Crystal	Symmetry	Case	Functional	Remark	Result	lab value
B1 tantalum carbide	-	-	WC	-	electronic DOS in a window of about ±0.2 eV centered on the Fermi energy 0.312 states/eV per atom; ⟨vF⟩ 9.618 10⁵ m/s	-
MgNiZn	Imma, orthorhombic	under 3 GPa pressure	PBEsol	-	length of lattice vector a 4.867 Å; b-axis lattice constant 5.021 Å; lattice parameter c 6.717 Å; ρ_calc 6.004 g/cc; average nearest-neighbor distance 2.537 Å; shortest center-to-vertex distance in the Ni coordination polyhedron 2.424 Å	-
Ag2I3	R-3c, rhombohedral	-	PET-OMAD-S (machine-learned potential)	-	shear modulus (VRH average) 5.33 GPa; VRH-averaged elastic modulus E 15.23 GPa; second-order elastic constant C11 46.04 GPa; second-order elastic constant C12 30.69 GPa; second-order elastic constant C13 28.33 GPa; second-order elastic constant C33 51.61 GPa	-
CdHgSTe	P3m1, trigonal	-	r²SCAN	-	min. optical phonon freq. at Γ (imag. as negative) 20.31 1/cm	-
Mo2STe3	Imm2, orthorhombic	-	rev-vdW-DF2	-	calculated direct band gap 0.729 eV	-
CdMnTe2	R3m	-	PBE+SOC	not the ground state	largest local magnetic moment (spin contribution) 4.343 μ_B	-
magnesium silicon phosphide (MgSiP2)	R-3m, rhombohedral	-	PBEsol	-	V/N 16.4 A^3/atom	MgSiP2 (I-42d): volume = 20.65 Å³/atom (diffraction)
Pb3SnNb2O9	P4/mmm	on the lattice of Pb3SnTi2O9	PBEsol	-	average nearest-neighbor distance 2.143 Å; ⟨dNN⟩ (Nb site, 6-fold coordination) 1.985 Å	-
BiS3Sb	R3m, rhombohedral	-	PET-OMat-S+D3(BJ) (machine-learned potential)	-	V/N 24.7 A^3/atom	-
MgO2Zn	P3m1, trigonal	-0.8% [0001] uniaxial strain	PBE	-	length of lattice vector a 3.306 Å; lattice parameter c 15.52 Å; ρ_calc 4.126 g/cc; average nearest-neighbor distance 1.995 Å; shortest center-to-vertex distance in the Zn coordination polyhedron 2.001 Å; longest center-to-vertex distance in the Zn coordination polyhedron 2.019 Å	-
21R-SiC	R3m	-	PBEsol	-	V/N 10.3 A^3/atom	SiC (P3m1): volume = 10.34 Å³/atom (diffraction)
Al2GaInSb4	P-4m2, tetragonal	-	r²SCAN	-	calculated energy gap 0.80 eV	-